BaNiF6 in R-3m, +4.5% biaxial strain in the (0001) plane, other dimensions held | DFT (LDA) (remark: doubtful) | average electron effective mass: 2.01 m_0
UNi5 in F-43m, +4.5% biaxial strain in the (111) plane | LDA+SOC | strain energy: 49.99 meV per atom | average in-plane normal stress (+ tensile, − compressive): 13.80 GPa
C24H20ClNO2Te2 in P-1 | rVV10 (remark: without LO-TO splitting) | maximum zone-center phonon frequency (no LO-TO splitting): 3130 cm⁻¹
SrTiIrAl in F-43m | N12 | directionally averaged hole effective mass (harmonic mean): 0.498 m_0 | Voigt–Reuss–Hill shear modulus: 19.34 GPa | VRH Young's modulus: 54.83 GPa | C11: 163.6 GPa | C12: 83.99 GPa
Hg5Cd2Te7 in R-3m | DFT-r2SCAN | formation enthalpy: -0.1 eV atom⁻¹
A15 Mo3Ge, at 1.5 GPa | DFT-r2SCAN | a-axis length: 4.931 Å | density: 9.986 g/cm3 | mean NN distance: 2.538 Å | shortest Ge–neighbor distance in the first coordination shell: 2.756 Å | longest Ge bond length in the first coordination shell: 2.756 Å | volume change: -0.584 % [measured: Mo3Ge (cubic, Pm-3n) at ambient pressure: a = 4.93 Å; Mo3Ge (β-W type, Pm-3n) at ambient pressure: density = 9.97 g/cm³ (X-ray density)]
Cs2GeF6 in Fm-3m | DFT (LDA) | cell volume per atom: 17 Å3/atom [measured: volume = 20.18 Å³/atom (diffraction)]
FeCo3 in I4/mmm | DFT-PBEsol | compression modulus: 230 GPa
CsLaOTe in R3m | SevenNet-0 (machine-learned potential) | Voigt–Reuss–Hill shear modulus: 12.57 GPa | VRH Young's modulus: 33.37 GPa | C11: 52.49 GPa | C12: 30.92 GPa | C13: 16.93 GPa | C33: 55.39 GPa
BaGe3O4 in P-62c, on the lattice of BaSn3O4 | DFT-r2SCAN | compression modulus: 16 GPa
Mg3Ru2In2 in R-3m | DFT (LDA) | theoretical bandgap energy: 0.0 eV
HfZrSe4 in P2/m, on the lattice of ZrTiSe4 | rev-vdW-DF2 | average DOS within approximately ±0.2 eV of the Fermi level: 0.108 states/eV per atom